First-principles data

formula	symmetry	system	functional	remark	result	measured
rhombohedral As2Cu3K3S6	R32	-	HSE06	-	volume 34.4 A^3/atom	-
Na3HgRu4O12	R3	-	HSE06	-	magnetization M 0.05 Bohr magnetons per atom	-
beta-NaFeO2-type GaLiS2	-	-	r2SCAN	-	hole polaron level above the VBM 0.89 eV; EST (hole) 0.03 eV	-
monoclinic ordered Mg0.75Zn1.25PtO4	Cm	-	the study of doping limits (r2SCAN, against HSE06's band edges)	-	p-type Fermi-level pinning energy above the valence-band maximum 0.92 eV; depth of the n-type pinning level below the bottom of the conduction band 1.04 eV; lesser of the p-type doping limit above EV and the n-type doping limit below EC 0.92 eV	-
orthorhombic ordered K0.75Na0.25C6	Pmm2	-	r2SCAN	-	ρ 2.15 g/cm3; formation energy with respect to competing phases 24 meV atom⁻¹; atomisation energy per atom 6.68 eV atom⁻¹; density of states at the Fermi energy 0.24 per eV per atom	-
monoclinic Al3O6Y	C2/c	-	an estimate of Ce³⁺'s light (r2SCAN+U ΔSCF and a learned potential's force constants)	-	estimated Ce³⁺ Stokes shift 0.28 eV; estimated FWHM of each of the two Ce³⁺ emission bands at 300 K 224 meV	-
orthorhombic Al2In4N4NaZr8	Pmm2	-	PBEsol	-	shear elastic modulus 36 GPa; elastic modulus (E) 91 GPa	-
hexagonal AuC18Si17Ta36	P-6m2	-	r2SCAN	-	ρ 12.42 g/cm3; formation energy with respect to competing phases 108 meV atom⁻¹; atomisation energy per atom 7.56 eV atom⁻¹; density of states at the Fermi energy 0.26 per eV per atom	-
ZnIr2S4	Fd-3m	start: r²SCAN	GW (G₀W₀@r2SCAN)	-	calculated bandgap 1.83 eV	-
rhombohedral ordered In0.5Al0.5F3	R-3	-	HSE06	-	calculated smallest valence-to-conduction band separation at the same k-point 7.86 eV	-
trigonal Hg4NTi2	P-3m1	(0001) slab	r2SCAN	-	E_surf 0.32 J/m^2	-
InGa3Te4	P2/m	-	r2SCAN+rVV10	-	magnetization M 0.00 Bohr magnetons per atom	-
CsGaTe2	C2/c	-	r2SCAN	-	ε∞ (r2SCAN) 4.86	-
CaNiSi2	Cmcm	-	r2SCAN	-	shear elastic modulus 59 GPa; elastic modulus (E) 148 GPa	-
trigonal Cr2HN2Ti	P-3m1	-	r2SCAN	-	maximum atomic magnetic moment μ_max 2.31 Bohr magnetons; magnetization 0.00 T; Fermi-level spin polarization magnitude 0.00 %; energy gain of the FM state over the most stable alternative spin configuration -35 meV per magnetic atom	-
orthorhombic GeO2	Pbcn	-	HSE06	-	calculated smallest valence-to-conduction band separation at the same k-point 4.04 eV; calculated Eg (with SOC) 4.01 eV	GeO2 (rutile, P42/mnm): band gap = 4.68 eV (10 K, optical absorption), band gap = 4.68 eV
orthorhombic AgAlS2	Pna21	substitutional Be impurity at the Al site	the study of a defect (r2SCAN+rVV10, against HSE06's band edges)	-	E_form (mid-gap Fermi level, growth conditions favoring the defect) 0.12 eV; E_peak of the acceptor emission 3.00 eV; defect capture barrier Eb (classical) 22.05 eV	-
orthorhombic Ni2O12RuW3	Cmm2	-	r2SCAN	-	magnetization M 0.00 Bohr magnetons per atom	-
rhombohedral HPt3Tb	R3m	(11-20) slab	r2SCAN	on (11−20), next to Pt	activation barrier Ea for CH4(ads) dissociation calculated with the r2SCAN functional 1.16 eV; energy barrier for dissociating gaseous CH4 on the surface (r²SCAN) 0.86 eV; DFT-r2SCAN transition-state energy for bond cleavage in CH4 0.86 eV	-
La3InO6	Cmc21	(110) surface	r2SCAN	-	ionization energy 5.15 eV	-
orthorhombic B3BeNi2	Cmcm	-	r2SCAN	-	ρ 5.69 g/cm3; formation energy with respect to competing phases 173 meV atom⁻¹; atomisation energy per atom 5.36 eV atom⁻¹; density of states at the Fermi energy 0.27 per eV per atom	-
orthorhombic Cl6LuY	Fdd2	-	r2SCAN	-	magnetization M 0.00 Bohr magnetons per atom	-
orthorhombic SSn	Pnma	-	HSE06	-	calculated smallest valence-to-conduction band separation at the same k-point 1.48 eV	smallest direct gap = 1.3 eV (orthorhombic)
rhombohedral Ca2Pt9Sc8	R-3m	temperature: 1200	PET-MAD, by classical dynamics	-	average coefficient of linear thermal expansion between 300 K and 1200 K from MD simulations using a universal machine-learning potential 15.3 ppm/°C	-